Calculated properties

crystal, space group, system, method, result, experimental value
CdZnSSe, R3m, -4.5% uniaxial strain along [0001], r²SCAN, calculated smallest direct gap 1.263 eV, "Cd0.5Zn0.5S0.5Se0.5 (wurtzite, P63mc): band gap = 2.45 eV (film, 300 K, optical transmission)"
Cu3 O2 Tl1, P-3m1, -, PBE0-1/3, calculated smallest direct gap 3.150 eV, -
ordered Mg₀.₅Zn₀.₅O, P-3m1, at 5 GPa, HSE06, calculated smallest direct gap 3.887 eV, "Mg0.5Zn0.5O (alloy, P63mc): band gap = 4.5 eV (film)"
PdCdF6, R-3, -, GW (G₀W₀@r2SCAN), calculated smallest direct gap 4.905 eV, -
Cu2 Mg1 O4, Pmna, -, DD-r2SCANH, calculated smallest direct gap 2.283 eV, -
Al4BAs5, R3m, -, HSE06, calculated smallest direct gap 1.066 eV; hole mass (harmonic mean over directions) 0.232 m_e, -
wurtzite magnesium telluride, P6₃mc, +0.75% biaxial strain in the (0001) plane, WC, calculated smallest direct gap 2.308 eV, "unstrained MgTe (β, wurtzite, P63mc): band gap = 3.49 eV (direct)"
Cs1 K1 Mg4 P4 Rb2, I4mm, -1% biaxial strain in the (100) plane, PBEsol, calculated smallest direct gap 1.745 eV, -
alpha-tin monosulfide, Pnma, "+2% biaxial strain in the (100) plane, other dimensions held", HSE06, calculated smallest direct gap 1.934 eV, "unstrained SnS (alpha-SnS, orthorhombic Pnma): smallest direct gap = 1.3 eV (single crystal, 300 K, spectroscopic ellipsometry)"
Ag1 Li1 O2, Pmna, on the lattice of PdAgO2, HSE06, calculated smallest direct gap 2.167 eV, -
SrBi2ZrO6, R-3, on the lattice of CaBi2ZrO6, HSE06, calculated smallest direct gap 3.577 eV, -
RaAl2Br6, R3, -, HSEsol, calculated smallest direct gap 4.414 eV, -
Ag1 Cu1 La2 Mg2 P4, Cm, -, HSE12, calculated smallest direct gap 1.378 eV, -
Fr1 Ga1 O2, I-42d, -, HSE06, calculated smallest direct gap 4.505 eV; hole mass (harmonic mean over directions) 2.475 m_e; shear modulus (Hill average) 31.15 GPa; Young's modulus (Hill average) 81.72 GPa; elastic constant C11 139.5 GPa; elastic constant C12 28.42 GPa, -
Cd4 Pb1 S3 Se2, C2/m, -, HSE06, calculated smallest direct gap 1.871 eV, -
Ca3 Cl3 S2 Se1 Tl3, Cm, +2% uniaxial strain along [100], AK13, calculated smallest direct gap 4.098 eV, -
GaB2N2P, I-4m2, -, M08-HX, calculated smallest direct gap 4.629 eV, -
C1 K1, Immm, -, DD-r2SCANH, calculated smallest direct gap 6.532 eV, -
Ag1 F6 K1, R-3m, -, DD-RSH-CAM, calculated smallest direct gap 6.422 eV, -
Ca1 Cl1 Cs1 S1, R3m, -, HSE06, calculated smallest direct gap 4.171 eV, -
Ga4SeS3, Cm, -, HSE06+D3(BJ), calculated smallest direct gap 2.148 eV; hole mass (harmonic mean over directions) 0.384 m_e; shear modulus (Hill average) 24.65 GPa; Young's modulus (Hill average) 61.31 GPa; Poisson's ratio (Hill average) 0.243, -
barium calcium tantalate (Ba₃CaTa₂O₉), P-3m1, +4.5% shear strain between [1-100] and [11-20], BEEF-vdW, calculated smallest direct gap 3.480 eV, -
zinc pyroarsenate (Zn₂As₂O₇), C2/m, on the lattice of Mn2As2O7, r²SCAN, calculated smallest direct gap 2.917 eV, -
Cu1 La1 Mg1 P2, P3m1, -1.6% biaxial strain in the (11-20) plane, PBEsol+D3(BJ), calculated smallest direct gap 1.057 eV, -